First-principles data

Q: What does M05 give for substitutional ruthenium on the aluminum site in rhombohedral lanthanum aluminate [R-3c] (12.5% Ru) (remark: doubtful)?
A: The calculated max. energy gap near E_F is 3.098 eV.
As measured, undoped LaAlO3 (R-3c) has a band gap of 5.6 eV (single crystal, optical measurement).

Q: What does DD-RSH-CAM give for RbLiCrO4 [P31c]?
A: The calculated max. energy gap near E_F is 7.054 eV and the calculated ε(lowest unoccupied) − ε(highest occupied) is 7.054 eV.

Task: estimate the HSE06 result for S substituting for Te (site 1 of 5) in MgCd5SeTe5 [Pm] (1 in 10).
Answer: calculated max. energy gap near E_F 1.499 eV and calculated ε(lowest unoccupied) − ε(highest occupied) 1.499 eV

Task: estimate the HSE06 result for substitutional phosphorus on the selenium site in a sheet of HfPtS3Se (16.7% P).
Answer: calculated max. energy gap near E_F 1.421 eV, calculated ε(lowest unoccupied) − ε(highest occupied) 1.421 eV, net spin magnetisation per cell 1 μ_B and maximum spin magnetic moment on a single atom 0.422 μ_B